Mn<sub>2</sub>FeAl<sub>3</sub> (P4/mmm) (under +4.5% shear between [001] and [110]) was studied in v2-sregTM, where its density of states within about 0.2 eV of the Fermi energy equals 0.578 states/eV per atom, its spin polarization ratio near the Fermi energy equals -53.15 % and its maximum atom-resolved spin moment equals 2.081 μ_B.

MnPd<sub>5</sub> (Cmmm) was studied in HSE06, where its density of states within about 0.2 eV of the Fermi energy equals 0.399 states/eV per atom, its spin polarization ratio near the Fermi energy equals -47.11 % and its maximum atom-resolved spin moment equals 4.451 μ_B.

Within PBEsol, ZrVNb2N4 (Pmm2) (on the lattice of ZrTaNb2N4) is found to have a density of states within about 0.2 eV of the Fermi energy of 0.471 states/eV per atom.

TiFeMo (Imma) was studied in LDA, where its density of states within about 0.2 eV of the Fermi energy equals 1.075 states/eV per atom.

Within PBEsol, Y2AsO2 (I4/mmm) is found to have a density of states within about 0.2 eV of the Fermi energy of 0.155 states/eV per atom, a G<sub>Hill</sub> of 32.19 GPa, a Young's modulus (Voigt–Reuss–Hill average) of 85.44 GPa, a c<sub>11</sub> of 157.3 GPa, a c<sub>12</sub> of 73.41 GPa and a c<sub>13</sub> of 36.65 GPa.

PdCuZn (I4mm) (at the lattice parameters of PdAuZn) was studied in PBEsol, where its density of states within about 0.2 eV of the Fermi energy equals 0.296 states/eV per atom and its average band velocity magnitude at E<sub>F</sub> equals 8.455 10⁵ m/s.

Within PBEsol, Mg<sub>4</sub>PdSn (I422) (at the lattice parameters of Mg<sub>4</sub>PdAl) is found to have a density of states within about 0.2 eV of the Fermi energy of 0.402 states/eV per atom.

cubic BaFeO<sub>3</sub> was studied in HSE06, where its density of states within about 0.2 eV of the Fermi energy equals 0.091 states/eV per atom, its spin polarization ratio near the Fermi energy equals 100 % and its maximum atom-resolved spin moment equals 3.723 μ_B.

NiCu3In2 (P-3m1) was studied in LDA, where its density of states within about 0.2 eV of the Fermi energy equals 0.299 states/eV per atom.

Within LDA, Sc<sub>2</sub>Co<sub>3</sub>Ga (R-3m) (uniaxial strain ∥ [1-100]: +0.5%) is found to have a density of states within about 0.2 eV of the Fermi energy of 1.114 states/eV per atom, a strain energy E<sub>s</sub> of 0.100 meV per atom and a uniaxial tensile stress (negative in compression) of 0.989 GPa.

Rb<sub>4</sub>PbP<sub>2</sub> (R-3m) was studied in r²SCAN, where its density of states within about 0.2 eV of the Fermi energy equals 1.222 states/eV per atom.

Y<sub>3</sub>Hg<sub>2</sub>Ga (P4/mmm) was studied in mBEEF, where its density of states within about 0.2 eV of the Fermi energy equals 0.632 states/eV per atom.

Within r²SCAN, YPd (Cmcm) (at the lattice parameters of YNi) is found to have a density of states within about 0.2 eV of the Fermi energy of 0.667 states/eV per atom and an average band velocity magnitude at E<sub>F</sub> of 4.640 10⁵ m/s.

Within r²SCAN+SOC, L12 Fe<sub>3</sub>Ge (uniaxial strain ∥ [111]: -2%) is found to have a density of states within about 0.2 eV of the Fermi energy of 0.389 states/eV per atom, a maximum atom-resolved spin moment of 2.692 μ_B and a highest atom-resolved orbital moment m<sub>L</sub> in absolute value of 0.051 μ_B. Experimentally, unstrained Fe3Ge (Pm-3m) has an ordered moment of 2.2 μB (for Fe, magnetization and Mossbauer spectroscopy).

fcc Ca (uniaxial strain ∥ [111]: +1.5%) was studied in LDA, where its density of states within about 0.2 eV of the Fermi energy equals 1.189 states/eV per atom, its average band velocity magnitude at E<sub>F</sub> equals 3.043 10⁵ m/s, its polarization-averaged intraband plasma energy equals 3.071 eV, its free-carrier plasma energy in the ab plane equals 2.920 eV, its ω<sub>p</sub> ∥ c equals 3.352 eV and its product of resistivity and electron mean free path, averaged over directions equals 13.58 10⁻¹⁶ Ω m².

Within SCAN, Fe<sub>3</sub>Al<sub>2</sub>Sn (P-3m1) is found to have a density of states within about 0.2 eV of the Fermi energy of 0.519 states/eV per atom, a spin polarization ratio near the Fermi energy of -46.52 % and a maximum atom-resolved spin moment of 2.196 μ_B.